Calculated properties

Formula & Symmetry & Case & Functional & Remark & Result & lab value \\
\hline
MoGeSi(110) slab & I4mm & thickness t = 9.2 Å & MACE-MPA-0 (machine-learned potential) & - & surface energy 1.6 J m-2 & - \\
FeB-type TiSi & Pnma & (001) surface, 14.9 Å film & LDA & doubtful: it includes the strain energy of another functional's geometry & surface energy 2.8 J m-2 & - \\
CoNi$_5$Cu$_2$ & Pm & - & PET-OMat-S (machine-learned potential) & - & mean atomic volume 11 A^3/atom & - \\
ordered Hf$_{0.6}$Ti$_{0.4}$N(100) slab & C2/m & thickness t = 9.1 Å & PBE & - & work function Φ 4.1 eV & - \\
ordered Cd$_{0.25}$Zn$_{0.75}$O(11$\bar{2}$0) slab & P3m1 & thickness t = 8.4 Å & LDA & doubtful: it includes the strain energy of another functional's geometry & surface energy 1.0 J m-2 & - \\
ordered HfSe$_{1.5}$S$_{0.5}$ & P$\bar{3}$m1 & - & PBE+D3(BJ) & - & formation energy -1.4 eV atom⁻¹ & - \\
MgSn$_2$Br$_6$ & P$\bar{3}$1m & - & PBE0 & - & calculated energy band gap 3.2 eV & - \\
Ag(111) slab & - & thickness t = 4.7 Å & SCC-DFTB (tight binding) & - & density of electronic states g(E) within roughly 0.2 eV on either side of the Fermi level 0.348 states/eV per atom & - \\
GeSc$_2$S$_4$(100) slab & I$\bar{4}$m2 & thickness t = 5.2 Å & PBE & doubtful: it includes the strain energy of another functional's geometry & surface energy 0.2 J m-2 & - \\
CsKHCl & P4mm & neutral vacant Cs site (Va$_\text{Cs}$), 32-atom cell, chemical potentials of the pure elements & r²SCAN & - & formation energy E$_f$ 3.2 eV & - \\
D019 Ti3In & P63/mmc & - & revPBE & - & calculated energy band gap 0.0 eV & - \\
InGaS$_3$(001) slab & C2/m & thickness t = 7.0 Å & HSE06@PBE & doubtful: a label or description may not fit the structure that was computed & calculated smallest direct gap 2.565 eV & bulk InGaS3 (P61): band gap 2.73 eV (imaging spectroscopic ellipsometry) \\
TaSiC$_2$(11$\bar{2}$0) slab & R3m & thickness t = 8.0 Å & PBE & - & mean nearest-neighbor separation 1.912 angstrom; extent of the slab's atomic coordinates along the surface normal 6.566 angstrom; minimum interatomic distance 1.814 angstrom & - \\
Si$_2$CGe & R3m & P at the Si position (P$_\text{Si}$) (next to 1 Ge and 3 Si), substituted fraction x = 1/14 & PBEsol & - & density of electronic states g(E) within roughly 0.4 eV on either side of the Fermi level 0.178 states/eV per atom & - \\
Ga$_3$N$_2$P & P3m1 & Si at the Ga position (Si$_\text{Ga}$) (site 3 of 6), substituted fraction x = 1/18 & r²SCAN & - & density of electronic states g(E) within roughly 0.4 eV on either side of the Fermi level 0.099 states/eV per atom & - \\
BiSbTe$_3$ & P2$_1$/m & - & PBE+D3(BJ) & doubtful: the gap is so narrow that the bands may be crossed or inverted & calculated energy band gap 0.1 eV & - \\
CaS & I4/mmm & neutral Ca vacancy, under -1.5% of biaxial strain in the (001) plane, 32-atom cell, Ca-rich & PBEsol & doubtful: it includes the strain energy of another functional's geometry & formation energy E$_f$ 7.5 eV & - \\
alpha-SnS & Pnma & (110) surface, 3.8 Å film & rev-vdW-DF2 & doubtful: it includes the strain energy of another functional's geometry & surface energy 0.4 J m-2 & - \\
ordered Hf$_{0.5}$Ti$_{0.5}$GeSi & C2 & - & PBEsol & - & density of electronic states g(E) within roughly 0.2 eV on either side of the Fermi level 0.348 states/eV per atom & - \\
corundum-type In$_2$O$_3$(0001) slab & R$\bar{3}$c & thickness t = 9.7 Å & HSE06@PBE & - & ionization potential 7.5 eV & In2O3 (Ia-3): ionisation energy 8.15 eV \\
delafossite LaCuO2 & R-3m & (11-20) surface, 7.6 Å film & PBE+U+D3(BJ) & doubtful: it includes the strain energy of another functional's geometry & surface energy 1.1 J m-2 & - \\
Bi$_2$SeS$_2$ & Pnma & - & PET-OMat-S (machine-learned potential) & - & formation energy -0.3 eV atom⁻¹ & - \\
CdSnMoO6 & P312 & neutral Li interstitial, 27-atom cell & PBE & - & maximum change in position of a host atom 0.247 angstrom & - \\
Mg4ZnO5 & C2/m & (100) surface, 17.2 Å film & rigid-ion Morse (force field) & - & surface energy 2.9 J m-2 & - \\